First-principles data

a fit to the RPA's screening (on r²SCAN's bands) run on SrPb3S4 (P4/mmm) finished: inverse screening length μ = 1.20 Å⁻¹
DFT (r2SCAN) run on hexagonal Li₃As (#194) finished: volume = 15.9 Å³ per atom; vs measured: volume 16.27 Å³/atom (diffraction)